The (0 0 1) surface plane of orthorhombic Ta₂WGe₆ (space group C222) (film 20.1 angstroms in thickness) was studied in SCAN+rVV10, where its calculated E_gap equals 0.00 eV. TbNi2P2 (space group I4/mmm) was studied in mBEEF, where its calculated E_gap equals 0.00 eV. cubic NbPtCu₄ (space group F4̄3m) was studied in hybrid DFT (HSE06), where its near-Fermi-level density of states (DOS, window half-width ≈ 0.4 eV) equals 0.363 states/eV per atom. Within LDA+U, the (0 1 0) surface plane of monoclinic NaMn₃O₆ (space group C2/m) (film 12.6 angstroms in thickness) is found to have a work function φ of 4.51 eV. monoclinic Ba₅As₂ (space group C2/c) was studied in DFT (r2SCAN), where its shortest nearest-neighbor distance equals 3.329 Å. A (001) film of TiPSe (thickness ≈ 12 Å, indices referred to the ordered cell) was studied in SOGGA, where its work function φ equals 4.90 eV. Within DFT (PBEsol), tetragonal K₂AuBr₅ (space group I4mm) is found to have a volume per atom of 32.2 Å³ per atom. Within r2SCAN+rVV10, Ge substituting for Ta in Ba2BiTaO6 (space group C2/m) (1 in 4) (remark: doubtful: it includes the strain energy of another functional's geometry) is found to have a substitution energy of 6.28 eV. The (110) surface of zircon-type ScVO4 (space group I41/amd) (4.8 Å film) was studied in HISS, where its calculated E_g^dir equals 5.140 eV. Experimentally, bulk ScVO4 (I41/amd) has an optical gap of 3.49 eV (77 K, lowest band of the luminescence excitation spectrum). Within DFT (PBEsol), the (112̄0) surface plane of rhombohedral ZnInF₆ (space group R3̄) (film 5.3 angstroms in thickness) is found to have a surface energy γ of 0.38 J/m². Within r2SCAN+D3(BJ)-ATM+SOC, a substitutional phosphorus impurity at the selenium site (P_Se) (site 7 of 8) in trigonal HfZr₂TiSe₈ (space group P3m1) (substituted fraction x = 1/32) (remark: doubtful: it includes the strain energy of another functional's geometry) is found to have a substitution energy of 2.11 eV. orthorhombic ZnVO₃ (space group Cmcm) was studied in DFT (PBEsol), where its volume per atom equals 13.9 Å³ per atom. Within r2SCAN+rVV10, a substitutional rhenium impurity at the hafnium site (Re_Hf) in 1T-HfS₂ (substituted fraction x = 1/9) (remark: doubtful) is found to have a largest atomic spin magnetic moment of 1.891 Bohr magnetons. Within DFT (r2SCAN), a neutral silicon self-interstitial (Siᵢ) in tetragonal Ge₂Si₃ (space group I4̄m2) (Ge-rich environment, 30 atoms per supercell) is found to have a defect formation enthalpy ΔH_f of 4.11 eV. Within DFT (PBEsol), trigonal Hg₂ZnSeTe₂ (space group P3m1) is found to have a calculated occupied-unoccupied gap of 0.000 eV. Within SevenNet-0 (machine-learned potential), rhombohedral Co₂Pt₂Ni₃ (space group R3̄m) is found to have a G_Hill of 56.04 GPa, a Young's modulus (Voigt–Reuss–Hill average) of 155.8 GPa, an elastic stiffness c11 of 361.2 GPa, an elastic stiffness c12 of 209.9 GPa, an elastic stiffness c13 of 154.1 GPa and an elastic stiffness c33 of 367.0 GPa.